DFT results

## monoclinic RbGaAl2Te5 [Cm]
r2SCAN+rVV10 results
remark: without LO-TO splitting
maximum zone-center phonon frequency (no LO-TO splitting): 372 cm^-1

## B20 RhSi [P2_13]
DFT-PBEsol results
cell volume per atom: 12.8 Å³ per atom
observed: RhSi (P21/c): volume = 13.04 Å³/atom (diffraction)

## triclinic CsAsS2O8 [P1]
a fit to the RPA's screening (on r2SCAN's bands) results
reciprocal screening length: 1.33 Å⁻¹

## cubic Na3AuO [Pm-3m]
DFT-r2SCAN results
cell volume per atom: 18.7 Å³ per atom